DFT results

Task: estimate the EAM (force field) result for TaMo$_2$W$_6$ in Imm2.
Answer: volume 16.0 Å^3/atom

Q: What does DFT (r2SCAN) give for V2MoMn in Fm-3m?
A: The volume is 13.0 Å^3/atom.

Q: What does PET-OMat-S (machine-learned potential) give for Hf2Zr5TiC4N4 in C2/m?
A: The volume is 12.2 Å^3/atom.

Q: What does DFT (r2SCAN) give for Sc$_7$Co$_2$Se$_2$ in Imm2?
A: The volume is 19.4 Å^3/atom.

Q: What does GAM give for Sc4Co in I4/m?
A: The volume is 21.2 Å^3/atom.

Task: estimate the DFT (r2SCAN) result for SrZn4O5 in C2/m.
Answer: volume 11.5 Å^3/atom

Q: What does hybrid DFT (HSE06) give for Ca$_2$Ir$_2$GaGe in P4mm?
A: The volume is 20.8 Å^3/atom.

Task: estimate the DFT (LDA) result for Pu$_2$Rh$_2$In in P4/mbm.
Answer: volume 19.5 Å^3/atom

Q: What does DFT (r2SCAN) give for Ba$_2$Ag$_2$CoO$_2$Se$_2$ in I4/mmm?
A: The volume is 20.2 Å^3/atom.
Measurements on Ba2Ag2CoO2Se2 (I4/mmm) find a volume of 19.85 Å³/atom (298 K, diffraction).

Q: What does SevenNet-0 (machine-learned potential) give for platinum tetrafluoride in I4$_1$md?
A: The volume is 13.6 Å^3/atom.
As measured, PtF4 (Fdd2) has a volume of 12.71 Å³/atom (293 K, diffraction).

Task: estimate the DFT (PBEsol) result for Cu$_2$Sb$_3$ in R-3c.
Answer: volume 21.0 Å^3/atom

Task: estimate the DFT (PBEsol) result for rutile-type chromium dioxide.
Answer: volume 9.3 Å^3/atom
In experiments on CrO2 (P42/mnm), the volume is 9.50 Å³/atom (diffraction).

Task: estimate the DFT (PBEsol) result for Na$_3$Ba$_3$AsSb$_2$ in P-62m.
Answer: volume 32.8 Å^3/atom

Q: What does DFT (r2SCAN) give for Mn$_2$FeCo in R3m (remark: doubtful)?
A: The volume is 13.3 Å^3/atom.

Task: estimate the DFT (r2SCAN) result for Y$_2$NiPdSi in Cm.
Answer: volume 18.9 Å^3/atom

Task: estimate the EAM (force field) result for Zr$_4$TiPt in Amm2 (remark: doubtful: it relaxed to a cell whose proportions differ from the given one's by over 8%).
Answer: volume 21.0 Å^3/atom

Task: estimate the r²SCAN+D3(BJ) result for Bi$_3$SbSeTe$_5$ in Pm.
Answer: volume 33.5 Å^3/atom

Task: estimate the DFT (r2SCAN) result for scheelite-type yttrium arsenate.
Answer: volume 11.7 Å^3/atom
In experiments on YAsO4 (I41/amd), the volume is 12.40 Å³/atom (diffraction).

Q: What does PET-MAD-S 1.6 (machine-learned potential) give for V2AlC in R3m?
A: The volume is 11.9 Å^3/atom.

Task: estimate the r²SCAN+rVV10 result for ZrCo$_4$Ge$_6$ in I-42m.
Answer: volume 14.5 Å^3/atom

Task: estimate the PET-OMat-S (machine-learned potential) result for Zr$_3$CrO in Cmcm.
Answer: volume 17.8 Å^3/atom

Q: What does DFT (PBEsol) give for Mg$_4$Sc$_5$Al in P4/mmm?
A: The volume is 21.8 Å^3/atom.

Q: What does PET-OMat-S (machine-learned potential) give for La$_2$Ni$_3$ in Cmce?
A: The volume is 19.2 Å^3/atom.
Measurements on La2Ni3 (Cmce) find a volume of 19.68 Å³/atom (diffraction).

Q: What does DFT (PBEsol) give for Ga$_3$Al$_2$N$_2$P$_3$ in I-4m2?
A: The volume is 16.0 Å^3/atom.

Q: What does r²SCAN+SOC give for Li$_2$HgBr$_4$ in I-4?
A: The volume is 29.1 Å^3/atom.

Task: estimate the DFT (PBEsol) result for Zr3N2 in R-3c.
Answer: volume 14.1 Å^3/atom

Q: What does MACE-MPA-0 (machine-learned potential) give for Al$_4$AsSb$_3$ in I-42m?
A: The volume is 28.1 Å^3/atom.

Task: estimate the PET-MAD-S 1.6 (machine-learned potential) result for FrCs$_3$CuBr$_3$ in Amm2.
Answer: volume 49.1 Å^3/atom

Task: estimate the DFT (PBEsol) result for Mg$_3$La$_3$Cu$_3$As$_5$P in P31m.
Answer: volume 21.5 Å^3/atom

Task: estimate the PET-OMat-S (machine-learned potential) result for Mn2Al5Cd7 in C2.
Answer: volume 19.0 Å^3/atom

Task: estimate the EAM (force field) result for TiPtPd$_2$ in P4/mmm.
Answer: volume 15.5 Å^3/atom

Task: estimate the DFT (r2SCAN) result for TaNbPd in P4/nmm.
Answer: volume 16.9 Å^3/atom